compound  space group  case  functional  remark  result  experiment
ZrTiSi4  #12  -  r²SCAN  -  volume per atom 16 Å³/atom  -
hexagonal-diamond Ge  P63/mmc  (11-20) surface, 8.1 Å film, hydrogen-capped  RPBE  -  ionization energy 4.5 eV  -
PbZr3O8  #65  -  PBE  -  directional harmonic mean hole mass ⟨1/mh*⟩⁻¹ 1.871 m₀  -
In2GaAlN4  Pm  -  PET-OMAD-S (machine-learned potential)  -  G_Hill 74.86 GPa; polycrystalline Young's modulus (Hill) 193.9 GPa; ΔE_mix vs. Pm Ga3AlN4 and Pm In3AlN4 -2.480 meV/atom; νH 0.295; Vickers hardness (empirical model) 11.30 GPa; longitudinal wave speed cL in a polycrystal 6.509 km/s  -
Sc2In2GaN5  #160  neutral indium vacancy (site 2 of 2), 30-atom cell  PBEsol  -  avg. 1NN radial relaxation around the defect (+ outward, − inward) 0.132 Å; maximum displacement of a host atom from its unrelaxed position 0.162 Å  -
ε-Hf3N2  -  (11-20) face, 8.0 Å film  PET-MAD-S 1.6 (machine-learned potential)  -  surface formation energy 2.6 J/m2  -
NiFe  P-6m2  (11-20) surface, 8.8 Å film  PBE  -  surface formation energy 2.2 J/m2  -
3R-WS2  -  sheet, 2 layers  HSE06@PBE  doubtful  ionization energy 5.4 eV  WS2 (R3m): ionisation energy 5.74 eV (film, 1 layer)
CaCdF4  #59  (100) face, 3.9 Å film  PBE+D3  -  computed smallest direct gap 4.066 eV  -
In4P3As  #166  neutral phosphorus-on-indium antisite (next to 6 P), 32-atom cell, from the pure elements  r2SCAN+rVV10  doubtful: it includes the strain energy of another functional's geometry  formation energy 0.8 eV  -
Zr3Ti10Mo2N15  #12  far pair  PET-MAD-S 1.6 (machine-learned potential)  -  E(pair) − E(isolated defects) 0.135 eV  -
WMoS2Se2  P3m1  P substituting for S (next to 3 Mo), under -1.5% of biaxial strain in the (0001) plane, 1 in 8  r²SCAN  doubtful: it includes the strain energy of another functional's geometry  substitution energy E_sub 1.9 eV  -